DFT-PBEsol run on ZrHf2S4Se2, freestanding sheet, uniaxial strain εxx = +0.8%, x ∥ shortest lattice vector finished: EA = 5.1 eV
DFT (r2SCAN) run on Ta5C3 (P63/mcm) finished: density of electronic states g(E) within roughly 0.4 eV on either side of the Fermi level = 0.492 states/eV per atom
MACE-MPA-0 (machine-learned potential) run on orthorhombic Ni3Co2Si10 (Immm), +0.8% [010] uniaxial strain finished: V/N = 13 A^3/atom
DFT-PBEsol run on trigonal Zn6SeS2Te3 (P31m) finished: V/N = 24 A^3/atom
PET-OMat-S (machine-learned potential) run on trigonal CoMnTe2 (P-3m1) finished: lowest optical phonon frequency at Γ (imaginary shown as negative) = 122.0 cm-1
DFT (LDA) run on 1T-hafnium disulfide (P-3m1) (remark: without LO-TO splitting) finished: highest Γ-point phonon frequency = 340 cm-1 [experiment: highest zone-centre phonon 338 cm⁻¹ (Raman at room temperature)]
BLYP run on Pb2BiTaO6 (P4/mmm) finished: E_f = -1.7 eV per atom
DFT-PBEsol run on rhombohedral ZnCdSe2 (R3m), under biaxial strain of +3% in the (0001) plane finished: lowest optical phonon frequency at Γ (imaginary shown as negative) = 42.27 cm-1
DFT-PBE run on orthorhombic MoW (Cmmm) (remark: without LO-TO splitting) finished: highest Γ-point phonon frequency = 242 cm-1
DFT-PBEsol run on rhombohedral LaB3C3 (R3m) finished: a = 6.132 angstrom, lattice parameter c = 6.325 angstrom, D_calc = 5.016 g/cm3, ⟨dNN⟩ = 1.680 angstrom
DFT-PBE run on orthorhombic VTiSiGe (Pmm2) finished: a = 3.238 angstrom, b-axis lattice constant = 7.872 angstrom, lattice parameter c = 4.642 angstrom, D_calc = 5.600 g/cm3, ⟨dNN⟩ = 2.574 angstrom, shortest Ge–neighbor distance in the first coordination shell = 2.564 angstrom
DFT (r2SCAN) run on orthorhombic MoTiHf2Si4 (Pmmm), at p = 8 GPa finished: density of electronic states g(E) within roughly 0.2 eV on either side of the Fermi level = 0.530 states/eV per atom
PBE+D3(BJ) run on Pt4SSe3Te4 (P3m1), +2% uniaxial strain along [0001] finished: a = 3.883 angstrom, lattice parameter c = 19.86 angstrom, D_calc = 9.989 g/cm3, ⟨dNN⟩ = 2.599 angstrom, shortest Se–neighbor distance in the first coordination shell = 2.552 angstrom, longest Se bond length in the first coordination shell = 2.579 angstrom
DFT-PBEsol run on hexagonal lanthanum scandate (P6_3/mmc), +3% [0001] uniaxial strain finished: average strain perpendicular to the loading direction = -0.910 %
DFT-PBE run on tetragonal HfZr3O8 (P4/mmm) (remark: doubtful: it includes the strain energy of another functional's geometry) finished: E_f = -3.4 eV per atom
DFT-PBE run on SrZnSn2O6 (R3) finished: effective mass of electrons = 0.21 mₑ
DFT-PBEsol run on Pb2SSe, freestanding sheet, strained +1% along both in-plane axes finished: ⟨dNN⟩ = 2.716 angstrom, height difference Δz between the highest and lowest atoms = 2.767 angstrom, shortest Se–neighbor distance in the first coordination shell = 2.771 angstrom, longest Se bond length in the first coordination shell = 3.073 angstrom
PW91 run on trigonal Zn2SeTe (P3m1) finished: hole eff. mass (directional harmonic avg.) = 0.218 mₑ
DFT-PBE run on tetragonal CeCsO2 (P4/mmm) finished: net spin moment = 0.2 μ_B/atom
DFT-PBEsol run on trigonal titanium dioxide (P3_121) finished: lowest optical phonon frequency at Γ (imaginary shown as negative) = 16.31 cm-1, average high-frequency dielectric constant = 3.664, directionally averaged long-wavelength refractive index = 1.914, ne − no = 0.036 [experiment: TiO2 (anatase, I41/amd): refractive index 2.55 (visible); TiO2 (rutile, P42/mnm): electronic permittivity 7 (single crystal, direction not clearly stated), size of the birefringence 0.287 (mean value)]
PBE+D3(BJ) run on monoclinic Nb4SSe7 (Pm) finished: D_calc = 6.315 g/cm3, ⟨dNN⟩ = 2.557 angstrom, a = 5.907 angstrom, b-axis lattice constant = 3.408 angstrom, lattice parameter c = 12.50 angstrom, ∠(a, c) of the conventional cell = 90.02 °
DFT-PBE run on KMgSb (P4/nmm), -4.5% biaxial strain in the (110) plane, other dimensions held finished: effective mass of electrons = 0.28 mₑ
DFT (r2SCAN) run on tetragonal AlIn2Sb3 (I-4m2), under biaxial strain of -0.5% in the (001) plane finished: strain energy = 0.354 meV per atom, mean biaxial stress (tension positive) = -0.348 GPa
DFT-PBEsol run on NaCl-type lanthanum monotelluride, under biaxial strain of -1.5% in the (110) plane finished: density of electronic states g(E) within roughly 0.2 eV on either side of the Fermi level = 0.655 states/eV per atom, avg. Fermi velocity vF = 6.657 10⁵ m/s, strain energy = 4.524 meV per atom, mean biaxial stress (tension positive) = -1.531 GPa